DFT results

When potassium tellurate(IV) in #147 is calculated with r²SCAN, the highest zone-centre vibrational wavenumber excluding the longitudinal-optical (LO) shift is 765 1/cm, the frequency of the most intense Raman mode in the 120–400 cm⁻¹ range is 306 1/cm, the dS/dΩ of the strongest Raman line within 120–400 cm⁻¹ is 39.8 10⁻⁹ per cm and steradian, the combined scattering efficiency of all Raman peaks from 120 to 400 cm⁻¹ (longitudinal optical phonons omitted) is 63.8 10⁻⁹ per cm and steradian and the fraction of the full spectrum's integrated Raman intensity due to the strongest line from 120 to 400 cm⁻¹ is 12 %.
We ran r2SCAN, of the electrons alone, at long wavelengths on CsTlCl<sub>2</sub> in #225 and found that its birefringence is 0.000 and its n is 1.923.
We ran r²SCAN on BaPtSi in #194 and found that its width of the photon-energy range with indefinite permittivity is 0.00 eV, its C*<sub>ab</sub> is 6, its L* colour parameter is 81, its CIELAB red–green component is -4, its CIELAB yellow-blue coordinate b* is 4 and its smallest principal plasma frequency ħω_p is 2.41 eV.
When tellurium(IV) oxide in #14 is calculated with HSE, the calculated smallest direct gap is 3.34 eV and the calculated E<sub>g</sub>^SOC is 3.28 eV. When TeO2 (alpha-TeO2 (paratellurite), P41212) is measured, the smallest direct gap is 3.79 eV (powder, diffuse reflectance spectroscopy). When TeO2 (amorphous) is measured, the optical gap is 3.79 eV (UV optical absorption).
When Li<sub>2</sub>FeGaTe<sub>4</sub> in #115 is calculated with r2SCAN+rVV10, the conduction-band density of states effective mass is 4.69 m_e, the smallest principal value of the conduction-band effective mass tensor is 2.82 m_e, the interband spacing to the next-higher band at the electron band edge is 0.20 eV, the hole density-of-states effective mass is 5.03 m_e, the hole effective mass in the lightest direction is 1.32 m_e and the largest principal effective mass of holes is 12.28 m_e.
We ran HSE on La<sub>2</sub>ThO<sub>4</sub>Te in #123 and found that its calculated band-gap energy is 2.74 eV.
When niobium dihydride in #186 is calculated with PBEsol, at 300 K with vibrations, the mean atomic volume at T = 300 K from the PBEsol functional with lattice vibrations is 7.75 Å^3/atom. As measured, NbH2 (Fm-3m) has a volume of 7.92 Å³/atom (diffraction).
We ran r2SCAN+rVV10 on cesium tetraiodogallate in #121 and found that its mean atomic volume is 49.9 Å^3/atom.